Computed values

[LAK] Co2C (dicobalt carbide) [Pnnm], ε_biax = -2.25% in the (001) plane: volume = 9 Å³ per atom; vs expt.: unstrained Co2C (Pnnm): volume 9.38 Å³/atom (diffraction)
[MACE-MPA-0 (machine-learned potential)] YAl [Cmcm]: volume = 24 Å³ per atom
[rigid-ion Morse (force field)] rutile SnO2 [P42/mnm], -0.8% uniaxial strain along [110]: volume = 12 Å³ per atom; vs expt.: unstrained SnO2 (P42/mnm): volume 11.91 Å³/atom (diffraction)
[HSE06] LaRhC2 [Amm2]: volume = 15 Å³ per atom